Calculated properties

The (0001) surface of hexagonal Ti (space group P6/mmm) (d_slab = 14.9 Å) was studied in r2SCAN, where its density of states within about 0.2 eV of the Fermi level equals 0.833 states/eV per atom.
Within HSE06@PBE, the (100) surface of orthorhombic ordered Sn0.25Si0.75 (space group Pmn2_1) (8.1 Å layer with hydrogen surface passivation) is found to have a theoretical band gap of 1.74 eV.
Within GW (G0W0 from PBE), KAlTe2 (space group I4/mcm) is found to have a theoretical band gap of 2.71 eV.
Within WC, the (111) surface of cuprite-type Ag2O (d_slab = 5.4 Å) (remark: doubtful: it includes the strain energy of another functional's geometry) is found to have a surface energy of 0.67 J/m2.
The (11-20) surface of ZrWC (space group P3m1) (4.7 Å film) was studied in r2SCAN, where its density of states within about 0.2 eV of the Fermi level equals 0.519 states/eV per atom.
Within AM05, monoclinic PtNiSi2 (space group Pm) (remark: doubtful: it includes the strain energy of another functional's geometry) is found to have a formation energy of -0.67 eV/atom.
The neutral Va_Si defect (next to 1 Mo, 5 Si and 4 W) in orthorhombic ordered W0.75Mo0.25Ge0.25Si1.75 (space group Amm2) (24-atom host supercell, chemical potentials taken from the elemental phases) was studied in MACE-MPA-0 (machine-learned potential), where its formation energy equals 2.27 eV.
The (11-20) surface of Al4P3As (space group R3m) (9.8 Å film) was studied in HSE06, where its electron affinity equals 4.43 eV.
Within PBE, the (001) surface of monoclinic WMo6 (space group C2/m) (d_slab = 15.7 Å) is found to have a mean distance to the nearest neighbour of 2.654 Å, a distance between the film's outermost nuclei of 14.51 Å and a shortest distance between two atoms of 2.546 Å.
Within r2SCAN, the (11-20) surface of trigonal Cr3TaCN3 (space group P3m1) (d_slab = 6.9 Å) (remark: doubtful) is found to have a density of states within about 0.2 eV of the Fermi level of 0.631 states/eV per atom.
The Ni_Ag defect (site 1 of 2) in tetragonal LiAg3 (space group I4/mmm) (4.17% Ni doping) was studied in PBEsol, where its lattice constant a equals 3.933 Å, its lattice constant c equals 8.133 Å, its mean distance from the doped site to its 12 nearest neighbours equals 2.756 Å and its change in volume per atom equals -1.568 %.
Within r2SCAN+D3(BJ), the (110) surface of cubic AuAlGa (space group F-43m) (d_slab = 6.4 Å) is found to have a work function of 4.62 eV.
V substituting for W (next to 6 S) in W2S3Se (space group P3m1) (under +1% of biaxial strain in the (0001) plane, 1 in 8) was studied in MACE-MPA-0+D3(BJ) (machine-learned potential), where its substitution energy equals 0.06 eV.
The (110) surface of orthorhombic WSnTe4 (space group Imma) (d_slab = 5.6 Å) was studied in PBEsol, where its density of states within about 0.2 eV of the Fermi level equals 0.479 states/eV per atom.
The (010) surface of orthorhombic VCr3B3C (space group Amm2) (d_slab = 4.4 Å) was studied in LDA (remark: doubtful: it includes the strain energy of another functional's geometry), where its surface energy equals 4.42 J/m2.
The neutral Sb_Sn defect in a sheet of SnSb2Te4 (28-site supercell) was studied in PBE, where its work function equals 4.13 eV.
Within r2SCAN, the neutral B_i defect in Zr2InC MAX phase (space group P6_3/mmc) (32-site supercell) is found to have a density of states within about 0.4 eV of the Fermi level of 0.320 states/eV per atom.
The (010) surface of monoclinic Ge2SiC3 (space group Cm) (d_slab = 6.4 Å) was studied in SCAN, where its electron affinity equals 4.51 eV.
Within PET-OMAD-S (machine-learned potential), the (11-20) surface of ZnAl3C3 (space group R3m) (8.4 Å film) is found to have a surface energy of 1.87 J/m2.
The neutral Va_Hf defect in rhombohedral MgHf (space group R-3m) (32-site supercell) was studied in r2SCAN, where its density of states within about 0.4 eV of the Fermi level equals 0.757 states/eV per atom.
The neutral Ge_Pt defect (next to 2 Ge, 6 Pt and 2 Si) in monoclinic ordered Pt2Ge0.25Si0.75 (space group C2/m) (24-site supercell) was studied in r2SCAN+rVV10, where its density of states within about 0.4 eV of the Fermi level equals 0.342 states/eV per atom.
Within PBE, the neutral Va_Li defect in lithium-intercalated graphite (LiC6) (42-site supercell) (remark: doubtful) is found to have a density of states within about 0.4 eV of the Fermi level of 0.165 states/eV per atom.
monoclinic In4Ga2P3Sb3 (space group Cm) was studied in PBEsol, where its formation energy equals -0.12 eV/atom.
Within vdW-DF-cx, a substitutional vanadium impurity at the Ti site in full-Heusler TiRu2Al (1/8 substitution) (remark: doubtful) is found to have a density of states within about 0.4 eV of the Fermi level of 0.671 states/eV per atom.
A neutral Au interstitial in AuSn2Sb2 (space group P-1) (30-atom cell) was studied in WC, where its density of states within about 0.4 eV of the Fermi level equals 0.406 states/eV per atom.
The (10-10) surface of hexagonal Ge (space group P6_3/mmc) (d_slab = 10.3 Å) was studied in PBEsol (remark: doubtful: the cells may differ in a second way, such as a distortion that only some of them made, so their differences needn't come from the stated change), where its surface energy equals 0.37 J/m2. In the lab, Ge (Fd-3m) shows a surface energy of 1.06 J/m² ({111} implied).
The neutral Ga_Te defect in a sheet of ordered GaTe0.25Se0.25S0.5 (32-atom host supercell, chemical potentials taken from the elemental phases) was studied in vdW-DF-C09 (remark: doubtful: it includes the strain energy of another functional's geometry), where its formation energy equals 1.89 eV.
Within LDA, a (11-20)-oriented slab of Si3C (around 8 Å in thickness) is found to have a work function of 4.83 eV.
Within PBE, the Hf_Bi defect in rhombohedral double perovskite Ba2BiTaO6 (1/4 substitution) (remark: doubtful) is found to have a substitution energy of -4.81 eV.
Within LDA, the (001) surface of TiO2-II (d_slab = 4.9 Å) is found to have an ionization energy of 7.25 eV. As measured, TiO2 (P42/mnm) has an ionisation energy of 7.36 eV (single crystal, (001) face, photoelectron spectroscopy).
Within LDA, the (100) surface of orthorhombic In4Se3 (space group Pnnm) (d_slab = 12.1 Å) is found to have a theoretical smallest direct gap of 0.306 eV. When bulk In4Se3 (Pnnm) is measured, the band gap is 0.86 eV (single crystal, (100) face, 15 K, ultraviolet photoemission).
zinc-blende HfC (space group F-43m) was studied in HSE06, where its theoretical smallest direct gap equals 1.017 eV.